Calculated properties

MACE-MPA-0 (machine-learned potential) predicts that Al$_3$CuPt$_2$Y$_3$ (space group P$\bar{6}$2m, hexagonal) has a lowest zone-center optical phonon frequency (negative if imaginary) of 73.52 1/cm.

r2SCAN meta-GGA predicts that CaSrBaF$_6$ (space group Imm2, orthorhombic) has a lowest zone-center optical phonon frequency (negative if imaginary) of 97.50 1/cm, a mean electronic dielectric constant ε$_∞$ of 2.225 and a mean long-wavelength refractive index of 1.492. In the lab, CaSrBaF6 (alloy, Fm-3m) shows a refractive index of 1.4458 (at 1539 nm, prism critical-angle refractometry).